Calculated properties

At the DFT-LDA level, Co (Fm$\bar{3}$m) shows an elastic constant C12 of 207.2 GPa, an elastic constant C44 of 178.8 GPa, a largest spin moment on one atom of 1.441 μB, a Poisson's ratio (Hill average) of 0.290, a longitudinal speed of sound in a polycrystal of 6.579 km/s and a transverse speed of sound in a polycrystal of 3.579 km/s. In the lab, it shows a C12 of 160 GPa (298 K), a C44 of 92 GPa (298 K) and a Poisson's ratio of 0.337 (β (fcc), 298 K). In the lab, Co (P63/mmc) shows a longitudinal speed of sound of 5.73 km/s (298 K) and a transverse speed of sound of 3.1 km/s (293 K). In the lab, Co (cubic close-packed (fcc), nanocrystalline, Fm-3m) shows an ordered moment of 1.8 μB (film, 21.6 nm, for Co, 300 K, SQUID magnetometry).
According to GGA-PBEsol, alpha-Fe has an elastic constant C12 of 170.5 GPa, an elastic constant C44 of 129.6 GPa, a largest spin moment on one atom of 2.146 μB, a Poisson's ratio (Hill average) of 0.298, a longitudinal speed of sound in a polycrystal of 6.473 km/s and a transverse speed of sound in a polycrystal of 3.474 km/s. When it is measured, the C12 is 135 GPa (α, single crystal, 298 K), the C44 is 116.4 GPa (α, single crystal), the ordered moment is 2.2 μB (for Fe, polarized neutron diffraction), the Poisson's ratio is 0.28 (α, bcc), the longitudinal speed of sound is 5.96 km/s (bulk (plate) velocity) and the transverse speed of sound is 3.24 km/s (polycrystal, 295 K).
According to optB86b-vdW, Ni (Fm-3m) has an elastic constant C12 of 170.0 GPa, an elastic constant C44 of 135.1 GPa and a largest spin moment on one atom of 0.589 μB. As measured, it has a C12 of 143.2 GPa (single crystal, 303 K, rectangular parallelepiped resonance), a C44 of 124.2 GPa (single crystal, 298 K) and an ordered moment of 0.62 μB (for Ni, neutron scattering).